Calculated properties

DFT-HSE06 gives BaSrSbBr (space group R3m) a B$_{0}$ of 22 GPa. DFT-PBEsol predicts that La$_{2}$Li$_{3}$AlSn$_{4}$ (space group P-4m2) has a D$_{calc}$ of 5.897 g cm⁻³, an average nearest-neighbor distance ⟨d$_{NN}$⟩ of 2.786 angstrom, a lattice constant a of 4.459 angstrom, a c lattice constant of 11.34 angstrom and a first-shell ⟨d⟩ at the Li site of 2.686 angstrom. DFT-PBEsol gives TaMnPd$_{6}$ (space group P4/mmm) (at 15 GPa) a lattice constant a of 3.810 angstrom, a c lattice constant of 7.595 angstrom, a D$_{calc}$ of 13.17 g cm⁻³, an average nearest-neighbor distance ⟨d$_{NN}$⟩ of 2.687 angstrom, a minimum distance from Mn to its nearest neighbors of 2.694 angstrom and a maximum first-shell bond length around manganese of 2.694 angstrom. DFT-HSE06 predicts that MoFe4Au (space group F-43m) (remark: doubtful) has a magnetic moment per atom of 1.48 Bohr magnetons per atom. DFT-HSE06 predicts that Mg$_{2}$Cd$_{2}$TeSe$_{3}$ (space group Pm) has a formation enthalpy of -1.01 eV/atom. r2SCAN+D3(BJ) predicts that montroydite (HgO) (space group Pnma) has an atomic volume of 16.2 Å3/atom. In experiments on it, the volume is 16.07 Å³/atom (diffraction). DFT-r2SCAN gives MoMnIrGe (space group F-43m) (+1% uniaxial strain along [001]) (remark: doubtful) a σ$_{uniaxial}$ (tensile > 0) of 2.002 GPa. GAM gives K$_{2}$Ga$_{2}$As$_{3}$ (space group P2$_{1}$/c) an average electron effective mass of 0.17 mₑ. PET-OMAD-S (machine-learned potential) predicts that CsLaTi$_{2}$O$_{6}$ (space group P4/mmm) has an atomic volume of 12.5 Å3/atom. DFT-r2SCAN predicts that Cd$_{2}$Be$_{3}$S$_{3}$Se$_{2}$ (space group Imm2) has a formation enthalpy of -0.89 eV/atom. MACE-MPA-0 (machine-learned potential) gives Ba$_{2}$SnSb$_{2}$ (space group Immm) a B$_{0}$ of 36 GPa. DFT-r2SCAN gives RhPt$_{2}$AlGa (space group Cmmm) (+2.4% biaxial strain in the (100) plane, other dimensions held) an average nearest-neighbor distance ⟨d$_{NN}$⟩ of 2.589 angstrom, a minimum distance from Al to its nearest neighbors of 2.579 angstrom and a maximum first-shell bond length around aluminum of 2.626 angstrom.